Computed values

When MAX-phase V<sub>2</sub>CGe (at 6 GPa) is calculated with DFT-r2SCAN, the phonon contribution to the basal-plane electrical resistivity at room temperature is 25.30 uOhm cm, the c-axis resistivity due to electron-phonon scattering at room temperature is 24.81 uOhm cm, the electron-phonon coupling constant λ is 0.436 and the electron mean free path (EMFP) at room temperature is 5.217 nm. In experiments on V2CGe (P63/mmc) at ambient pressure, the resistivity is 21 μΩ cm (295 K) and the resistivity is 36 μΩ cm (300 K).
When TiCuAl [No. 194] is calculated with DFT-r2SCAN (remark: doubtful), the phonon contribution to the basal-plane electrical resistivity at room temperature is 113.4 uOhm cm, the c-axis resistivity due to electron-phonon scattering at room temperature is 33.40 uOhm cm, the electron-phonon coupling constant λ is 0.787 and the electron mean free path (EMFP) at room temperature is 1.796 nm.
When TaNbWMo [No. 99] is calculated with DFT-r2SCAN, the phonon contribution to the basal-plane electrical resistivity at room temperature is 4.945 uOhm cm, the c-axis resistivity due to electron-phonon scattering at room temperature is 5.251 uOhm cm, the electron-phonon coupling constant λ is 0.273 and the electron mean free path (EMFP) at room temperature is 15.26 nm.
When CaLu<sub>2</sub>Ru [No. 123] (on the lattice of CaY2Ru) is calculated with DFT-r2SCAN, the phonon contribution to the basal-plane electrical resistivity at room temperature is 12.46 uOhm cm, the c-axis resistivity due to electron-phonon scattering at room temperature is 7.218 uOhm cm, the electron-phonon coupling constant λ is 0.110 and the electron mean free path (EMFP) at room temperature is 22.50 nm.